{"formula": "InGa₃Al₂N₆", "sg": "Cm, No. 8", "case": "under biaxial strain of +1% in the (001) plane", "xc": "PET-OMat-S+D3(BJ) (machine-learned potential)", "V/N [A^3/atom]": 11.9}
{"formula": "V6GaGe", "sg": "Pm-3", "case": "+2% biaxial strain in the (001) plane", "xc": "PBEsol", "V/N [A^3/atom]": 13.5}
{"formula": "MgCu2-type ErAl₂", "xc": "MACE-MPA-0 (machine-learned potential)", "ΔHf [eV/atom]": -0.51}
{"formula": "AlB₂N₃", "sg": "Cmc2₁, No. 36", "case": "under biaxial strain of -1.6% in the (010) plane", "xc": "MACE-MPA-0 (machine-learned potential)", "V/N [A^3/atom]": 7.2}
{"formula": "Si₃Ge₂Sn", "sg": "Imm2, No. 44", "case": "uniaxially strained by -0.8% along [100]", "xc": "PBE0", "remark": "doubtful: the step to a band edge, which was taken from another method's bands, may not hold here", "computed VBM–CBM gap [eV]": 1.60}
{"formula": "V4Co4N", "sg": "Imm2", "case": "-3% uniaxial strain along [010], other dimensions held", "xc": "PET-OMat-S (machine-learned potential)", "E_strain [meV per atom]": 9.478, "uniaxial stress (tension positive) [GPa]": -9.559}
{"formula": "KInSe2", "sg": "I-42d", "case": "+2% biaxial strain in the (001) plane", "xc": "PBE", "lattice constant a [Å]": 7.722, "lattice constant c [Å]": 9.277, "density ρ [g/cm³]": 3.745, "average nearest-neighbor distance [Å]": 2.815, "minimum first-shell coordination distance d_min of K [Å]": 3.364, "first-shell K bond distance (max.) [Å]": 3.364}
{"formula": "HfZrSnS6", "sg": "P3m1", "xc": "LDA", "computed min. direct gap [eV]": 1.405}
{"formula": "HfZr₃N₄", "sg": "P-3m1, No. 164", "case": "ordered, space group P-3m1, 12% unlike pairs", "xc": "RPBE", "DOS within ~0.4 eV of EF [states/eV per atom]": 0.279, "relative energy vs. P-6m2 ordering [meV per atom]": 0.436}
{"formula": "Pb3SnTe4", "sg": "Cmmm", "xc": "PBEsol", "remark": "doubtful: the gap is so narrow that the bands may be inverted", "mh* (harmonic average over directions) [m_0]": 0.058}
{"formula": "ferroelectric LiTaO₃", "sg": "R3c, No. 161", "experiment": "formation enthalpy = -1416 kJ/mol, or -2.935 eV/atom (rhombohedral, powder, 298 K, oxide melt solution calorimetry with thermochemical cycle)", "xc": "PBE", "remark": "doubtful: it includes the strain energy of another functional's geometry", "ΔHf [eV/atom]": -2.71}
{"formula": "Sn₆C", "sg": "P-31c, No. 163", "xc": "GFN1-xTB (tight binding)", "V/N [A^3/atom]": 17.7}
{"formula": "ScBi₂FeO₆", "sg": "R3, No. 146", "xc": "WC", "remark": "doubtful: it includes the strain energy of another functional's geometry", "ΔHf [eV/atom]": -1.81}
{"formula": "beta-CsCl", "case": "external pressure of 6 GPa", "experiment": "CsCl (Fm-3m) at ambient pressure: volume = 43.24 Å³/atom (diffraction)", "xc": "PBEsol", "V/N [A^3/atom]": 32.9}
{"formula": "CdCrB₃O₇", "sg": "Cmme, No. 67", "xc": "PBE+U", "lattice constant a [Å]": 7.968, "cell length b [Å]": 11.97, "lattice constant c [Å]": 4.542}
{"formula": "SnGe₃Si₈", "sg": "P3m1, No. 156", "xc": "PBEsol", "V/N [A^3/atom]": 21.8}